Compound  Space group  Case  Theory  Remark  Result  experiment
ordered LaAuGe$_{0.5}$Sn$_{0.5}$  No. 156  -  GGA-PBEsol  doubtful  near-Fermi-level density of states (DOS, window half-width ≈ 0.2 eV) 0.157 states/eV per atom  -
HfSnO$_4$  No. 65  +2% uniaxial strain along [100]  GGA-PBE  -  frequency of the lowest Γ-point optical mode (negative values denote imaginary frequencies) 114.6 cm^-1; relative permittivity ε$_r$ (electronic contribution, averaged over directions) 4.553  -
MoP  P63/mmc  +3% uniaxial strain along [1-100]  r²SCAN  -  atomic volume 14.7 A^3/atom  unstrained MoP (P-6m2): volume = 14.35 Å³/atom (diffraction)
Mg$_2$CdWSe$_6$  No. 44  -  PET-OMAD-S (machine-learned potential)  without LO-TO splitting  highest phonon wavenumber at q = 0 (without LO–TO splitting) 304 cm^-1  -